Compound; Symmetry; Theory; Atomic volume [A^3/atom]; measured
Cs2SnGeI6; Fm-3m; r2SCAN; 44.9; -
monoclinic InTeBr; P21/c; r2SCAN+rVV10; 34.7; volume = 34.31 Å³/atom (diffraction)
MoFeGa4; F222; r2SCAN; 14.6; -
Cs2KAgTe; Cmc21; PBE; 53.8; -